HSE06@PBE predicts that a nanosheet of Mo2S3Se (ε_biax = +1% in plane) has a computed band gap of 2.15 eV.

LDA predicts that Pt2AuAg in #10 has an average volume per atom of 15.5 A^3/atom.

PET-OMAD-S (machine-learned potential) predicts that Al2PAs in #115 (sheared by +4.5% between the [100] and [001] axes) has an energy relative to the unstrained structure of 7.037 meV/atom and a tangential stress of 2.300 GPa.

LDA predicts that gold(I) bromide (AuBr) in #138 ((001) plane strained biaxially by +2.4%, remaining dimensions unchanged) has a computed Eg^dir of 1.462 eV.

SevenNet-0 (machine-learned potential) predicts that sodium metaphosphate (NaPO3) in #167 (biaxially strained by +3% in the (0001) plane) has an energy relative to the unstrained structure of 4.650 meV/atom and a mean in-plane stress σ∥ (positive = tensile) of 1.644 GPa.

PET-MAD-S 1.6 (machine-learned potential) gives MgCdTe2 in P3m1 (+1.5% biaxial strain in the (0001) plane) an average volume per atom of 35.1 A^3/atom.

rev-vdW-DF2 predicts that GeGa2Te4 in #160 has an a-axis lattice constant of 4.074 Å, a c-axis lattice parameter of 39.59 Å, a ρ_calc of 6.324 g cm⁻³, an average nearest-neighbor distance ⟨dNN⟩ of 2.802 Å, a shortest Ga–neighbor distance in the first coordination shell of 2.740 Å and a longest Ga–X distance (X = first-shell neighbor) of 3.049 Å.

PBE predicts that wurtzite boron phosphide (biaxially strained by +0.5% in the (0001) plane) has an average volume per atom of 11.9 A^3/atom. Experiment gives unstrained BP (F-43m) a volume of 11.77 Å³/atom (diffraction).

MACE-MPA-0 (machine-learned potential) gives Ba3Bi2O6 in I4/mmm (on the lattice of Ba3In2O6) a compression modulus of 103 GPa.

PET-OMAD-S (machine-learned potential) gives cubic SrNbO3 (-1% uniaxial strain parallel to [110]) a lowest zone-centre optic mode frequency (negative when imaginary) of 70.14 cm⁻¹.

PBE gives rock-salt YN in Fm-3m (+0.8% uniaxial strain along [110]) a lowest zone-centre optic mode frequency (negative when imaginary) of 157.2 cm⁻¹.

PET-MAD-S 1.6 (machine-learned potential) predicts that Pd2CuSn in #11 has a compression modulus of 123 GPa.